{"compound": "ordered Hf0.75Zr0.25Se2", "space_group": "P-42m", "method": "GGA-PBE", "calculated lowest direct band-gap energy E_dir [eV]": 0.436}
{"compound": "LiRh3", "space_group": "Imm2", "system": "+0.8% biaxial strain in the (100) plane", "method": "PET-MAD-S 1.6 (machine-learned potential)", "energy difference ΔE with respect to the unstrained lattice [meV/atom]": 1.758, "average in-plane stress (tensile positive) [GPa]": 2.609}
{"compound": "ordered Zr0.5Ti0.5Si2", "space_group": "F222", "system": "+1% uniaxial strain along [001]", "method": "GGA-PBEsol", "distance from Ti to its farthest first-shell neighbor [Å]": 2.881, "average transverse strain [%]": -0.141}
{"compound": "B20 CoSi", "space_group": "P213", "system": "-4.5% biaxial strain in the (001) plane", "method": "PET-OMat-S+D3(BJ) (machine-learned potential)", "energy difference ΔE with respect to the unstrained lattice [meV/atom]": 65.74, "average in-plane stress (tensile positive) [GPa]": -23.56}
{"compound": "HgMg2SeTe2", "space_group": "P3m1", "system": "+2.4% biaxial strain in the (0001) plane", "method": "HSE06@PBE", "calculated lowest direct band-gap energy E_dir [eV]": 1.130}
{"compound": "CoZn", "space_group": "P-6m2", "method": "GGA-PBE", "magnetic moment per atom [μ_B/atom]": 0.67}
{"compound": "HfCl4 (hafnium tetrachloride)", "space_group": "P2/c", "method": "optB88-vdW", "electron effective mass [m0]": 2.58}
{"compound": "Co (cobalt)", "space_group": "Fm-3m", "method": "GGA-PBEsol", "K0 [GPa]": 241, "experiment": "bulk modulus = 182 GPa (300 K)"}
{"compound": "Al2BiLuO6", "space_group": "R3", "method": "GGA-PBE", "cell parameter a [Å]": 5.342, "unit-cell parameter c [Å]": 13.20, "ρ [g/cm^3]": 8.153, "avg. NN distance rNN [Å]": 1.986}
{"compound": "ordered In0.5Ga0.5Sb", "space_group": "P3m1", "system": "+3% uniaxial strain along [1-100], other dimensions held", "method": "GGA-PBE", "energy difference ΔE with respect to the unstrained lattice [meV/atom]": 6.229, "uniaxial stress σ (positive in tension) [GPa]": 1.970}
{"compound": "Al2MgS2Se2", "space_group": "I4_1md", "system": "+1.2% biaxial strain in the (001) plane", "method": "GGA-PBEsol", "volume per atom [Å^3/atom]": 20.5}
{"compound": "BiSbO4", "space_group": "I41/a", "system": "at 5 GPa", "method": "GGA-PBE", "remark": "doubtful", "reciprocal of the direction-averaged inverse hole effective mass [m0]": 1.554}
{"compound": "ordered Ba0.2Sr0.8MnO3", "space_group": "R-3m", "method": "PBE+U", "ΔEf [eV/atom]": -2.43}
{"compound": "MoSeTe", "space_group": "P-6m2", "system": "+2% biaxial strain in the (0001) plane, other dimensions held", "method": "HSE06@PBE", "calculated lowest direct band-gap energy E_dir [eV]": 0.930}
{"compound": "AsGePt", "space_group": "F-43m", "method": "GGA-PBE", "frequency of the lowest Γ-point optical mode (negative values denote imaginary frequencies) [cm⁻¹]": 151.5}
{"compound": "α-zinc phosphide", "space_group": "P4_2/nmc", "system": "+2% biaxial strain in the (100) plane, other dimensions held", "method": "GGA-PBEsol", "avg. NN distance rNN [Å]": 2.360, "shortest Zn–neighbor distance in the first coordination shell [Å]": 2.322, "distance from Zn to its farthest first-shell neighbor [Å]": 2.612}
{"compound": "Pb4SnSe5", "space_group": "I4/mmm", "method": "GGA-PBEsol", "cell parameter a [Å]": 4.294, "unit-cell parameter c [Å]": 30.37, "ρ [g/cm^3]": 7.962, "avg. NN distance rNN [Å]": 3.015}
{"compound": "TaCo2", "space_group": "Fd-3m", "method": "GGA-PBEsol", "volume per atom [Å^3/atom]": 12.2, "experiment": "volume = 12.59 Å³/atom (diffraction)"}
{"compound": "ordered Mg0.5Cd0.5Se0.75Te0.25", "space_group": "P3m1", "system": "+2.4% biaxial strain in the (0001) plane", "method": "GGA-PBE", "energy difference ΔE with respect to the unstrained lattice [meV/atom]": 7.428, "average in-plane stress (tensile positive) [GPa]": 1.608}
{"compound": "PtSbSc", "space_group": "F-43m", "system": "on the lattice of ScNiSb", "method": "rev-vdW-DF2", "reciprocal of the direction-averaged inverse hole effective mass [m0]": 0.298, "GH [GPa]": 70.17, "Young's modulus E in the Hill approximation [GPa]": 189.7, "elastic modulus C11 [GPa]": 290.4, "elastic modulus C12 [GPa]": 174.3}
{"compound": "FeZn13", "space_group": "C2/m", "method": "GGA-PBE", "density of states N(E) averaged over approximately EF ± 0.4 eV [states/eV per atom]": 0.280}
{"compound": "Hf2MoN5Ti2", "space_group": "R3m", "method": "SevenNet-0 (machine-learned potential)", "GH [GPa]": 78.32, "Young's modulus E in the Hill approximation [GPa]": 212.3, "elastic modulus C11 [GPa]": 321.3, "elastic modulus C12 [GPa]": 172.1, "elastic modulus C13 [GPa]": 221.1, "elastic modulus C33 [GPa]": 354.4}
{"compound": "ZrTi5N6", "space_group": "C2/m", "system": "+2.4% uniaxial strain along [100], other dimensions held", "method": "GGA-PBE", "density of states N(E) averaged over approximately EF ± 0.4 eV [states/eV per atom]": 0.433, "energy difference ΔE with respect to the unstrained lattice [meV/atom]": 8.232, "uniaxial stress σ (positive in tension) [GPa]": 10.87}
{"compound": "As3O8Y", "space_group": "Cm", "method": "GGA-PBEsol", "average distance from the Y site to its 9 nearest neighbors [Å]": 2.425}